Simulation summary

cubic GeTe (F-43m, cubic) was studied in rVV10 (remark: doubtful), where its calculated band gap equals 0.00 eV. Experimentally, GeTe (amorphous) has an optical gap of 0.5 eV (300 K, photon energy where absorption coefficient is 100 cm-1, optical absorption).
Within MACE-MPA-0 (machine-learned potential), ZrO2 (Pbcn) (remark: without LO-TO splitting) is found to have a maximum zone-center phonon frequency (no LO-TO splitting) of 708 1/cm. When ZrO2 (monoclinic, P21/c) is measured, the highest zone-centre phonon is 757 cm⁻¹ (highest Raman-active mode, Raman spectroscopy).
rock-salt MgSe (ε_[110] = +1.5%, uniaxial) was studied in DFT-r2SCAN, where its static ε<sub>r</sub> equals 17.9.
tetragonal Cu<sub>2</sub>CN<sub>2</sub> (I4/mmm, tetragonal) (-2.25% (100) biaxial strain) was studied in WC, where its calculated E<sub>g</sub> (direct) equals 1.332 eV.
Within rSCAN, monoclinic YAl<sub>3</sub>O<sub>6</sub> (Pm, monoclinic) is found to have a hole effective mass m<sub>h</sub>* harmonically averaged over directions of 2.720 m0.
Within DFT-PBE, monoclinic NaLiNi<sub>2</sub>O<sub>4</sub> (C2/m, monoclinic) (+2% (001) biaxial strain) is found to have a lattice parameter a of 10.27 Å, a unit-cell edge length b of 2.891 Å, a ρ<sub>calc</sub> of 4.526 g/cm3, a nearest-neighbor distance averaged over all atoms of 2.017 Å, a shortest Li–neighbor distance in the first coordination shell of 2.237 Å and a maximum first-shell Li–neighbour separation r<sub>max</sub> of 2.265 Å.
rhombohedral CoZnSi<sub>2</sub>As<sub>2</sub> (R3m, rhombohedral) was studied in AM05, where its density of states within about 0.2 eV of the Fermi energy equals 0.461 states/eV per atom.
Within DFT-PBE, BaTiO3 (Amm2) (-2.4% biaxial strain in the (100) plane) is found to have a lattice parameter a of 4.044 Å, a unit-cell edge length b of 5.659 Å, a cell length c of 5.710 Å, a ρ<sub>calc</sub> of 5.926 g/cm3, a nearest-neighbor distance averaged over all atoms of 2.081 Å and a shortest Ti–neighbor distance in the first coordination shell of 1.866 Å. As measured, BaTiO3 (Amm2) has a = 3.99, b = 5.669, c = 5.682 Å (diffraction, on the paper's own axes). As measured, unstrained BaTiO3 (tetragonal, P4mm) has a density of 6.02 g/cm³ (calculated from crystal structure).
Within revPBE+D3, Zn6S3Te2Se (P31m) is found to have an electron effective mass of 0.17 m0.
Within DFT-PBEsol, orthorhombic FeNiB<sub>2</sub> (Imma, orthorhombic) (+1.5% (001) biaxial strain) is found to have a magnetic moment per atom of 0.19 μB per atom.
Within DFT-PBEsol, a sheet of ZrTe2 (+1.5% biaxial strain in its plane) is found to have a density of states within about 0.2 eV of the Fermi energy of 0.283 states/eV per atom and an average in-plane stress (tensile positive) of 0.664 N/m.
Within PBEsol+U, trigonal MgZnSSe (P3m1, trigonal) (at p = 3 GPa) is found to have a hole effective mass m<sub>h</sub>* harmonically averaged over directions of 0.462 m0.
Within DFT-PBEsol, orthorhombic PtCoSi<sub>2</sub> (Pmn2<sub>1</sub>, orthorhombic) is found to have an average volume per atom of 13.2 Å^3/atom.
Within DFT-PBEsol, beta′-AuZn (-2.4% (001) biaxial strain) (remark: without LO-TO splitting) is found to have a maximum zone-center phonon frequency (no LO-TO splitting) of 157 1/cm.
Within DFT-PBEsol, tetragonal CdCrO<sub>4</sub> (I4<sub>1</sub>/amd, tetragonal) is found to have a static ε<sub>r</sub> of 11.9.
PbZnTe2 (R-3m) was studied in DFT-PBEsol, where its ρ<sub>calc</sub> equals 7.986 g/cm3, its nearest-neighbor distance averaged over all atoms equals 2.945 Å, its lattice parameter a equals 4.227 Å, its cell length c equals 21.28 Å and its mean bond length between the Te site and its 3 nearest neighbours equals 2.865 Å.